Computed values

Compound; Symmetry; System; Functional; Result; measured
cubic Sr2FeH6 (strontium iron hydride); Fm-3m, No. 225; -; r2SCAN meta-GGA; "average energy required to remove all H2 1.74 eV per molecule; total releasable H2 content by weight 2.55 %"; -
hexagonal Sr4OCl6; P63mc, No. 186; -; r2SCAN meta-GGA; mean atomic volume 25.6 Å3/atom; volume = 25.33 Å³/atom (293 K, diffraction)
orthorhombic LaNi intermetallic; Cmcm, No. 63; spin-unpolarized; r2SCAN meta-GGA; "ρ_calc 7.22 g/cc; E_coh 4.56 eV atom⁻¹; DOS at E_F 0.787 per eV per atom"; -
tetragonal Mg2HgZnSe4 (magnesium mercury zinc selenide); I-42m, No. 121; -; G₀W₀@r²SCAN; calculated minimum direct gap minus fundamental gap from G0W0, excluding exciton binding 0.00 eV; -
MgFeGe2O6; C2/c; -; r²SCAN+U; "energy gain of the lowest magnetic state found (collinear or noncollinear) over the trial's own order 0.0 meV per magnetic atom; noncollinear stabilization energy with the crystal structure held fixed 0.0 meV per magnetic atom; stabilisation energy of non-collinear magnetic order with respect to the lowest-energy collinear order 0.0 meV per magnetic atom; energy gain of noncoplanar order over the lowest coplanar or collinear state 0.0 meV per magnetic atom; stabilisation of the most favourable collinear or non-collinear magnetic structure with respect to FM 2 meV per magnetic atom; net magnetization μ₀M with unconstrained spin directions 0.00 T"; -
trigonal Fe5Si (iron silicide); P-3m1, No. 164; -; PBEsol+DMFT at 600 K with a fixed double counting; relative DMFT spectral weight of the magnetic ions at the poorer gap edge (taken as 0 for no gap or a gap set by a wide band) 0.00 %; -
hexagonal MnRuAs (manganese ruthenium arsenide); P-62m, No. 189; -; r2SCAN meta-GGA; "ρ_calc 8.66 g/cc; formation energy with respect to competing phases -73 meV per atom; E_coh 4.52 eV atom⁻¹; DOS at E_F 0.20 per eV per atom"; -
Dion–Jacobson RbSr2Nb3O10; -; -; HSE06 hybrid DFT; enthalpy of formation -2.89 eV atom⁻¹; -
hexagonal NaGeN; P63mc, No. 186; -; r2SCAN meta-GGA; "ρ_calc 4.30 g/cc; formation energy with respect to competing phases 61 meV per atom; E_coh 3.48 eV atom⁻¹"; -
Ti6C3O2; C2/m; -; r2SCAN meta-GGA; total magnetic moment per atom 0.00 μ_B/atom; -
orthorhombic Mg2Pt4Si3 (magnesium platinum silicide); Cmce, No. 64; (131)-oriented surface; r2SCAN meta-GGA; E_surf 1.21 J m-2; -
Ag2GeS3; Cmc21; -; r²SCAN+rVV10; total magnetic moment per atom 0.00 μ_B/atom; -